Simulation summary

Crystal  Space group  System  experiment  Theory  Remark  Result
TiHfB2  Pmc21, orthorhombic  -  -  PBEsol  -  distance from Hf to its farthest first-shell neighbor 2.594 angstrom
Al4PAs2Sb  Amm2, orthorhombic  -  -  PBE  -  formation energy per atom -0.40 eV/atom
AlIn2SbAs2  P3m1, trigonal  biaxially strained by +0.8% in the (0001) plane  -  PET-OMat-S+D3(BJ) (machine-learned potential)  -  mean atomic volume 28.8 Å³ per atom
WTiO5  I4mm, tetragonal  -  -  PBE  doubtful  mh* (harmonic average over directions) 1.415 m₀
SnNaP  P63mc, hexagonal  -  -  AM05  -  mean atomic volume 25.4 Å³ per atom
GaTlSSe  -  sheet  -  HSEsol  -  computed Eg 1.24 eV
Pb2SSe  P4/nmm  -  -  LDA  doubtful: it includes the strain energy of another functional's geometry  formation energy per atom -0.55 eV/atom
stishovite (silica)  P42/mnm, tetragonal  +2.4% shear, axes [100] and [001]  unstrained SiO2 (P42/mnm): optical gap = 8.75 eV (single crystal, 290 K, optical absorption threshold)  GW (G₀W₀@PBE)  -  computed direct band gap 8.512 eV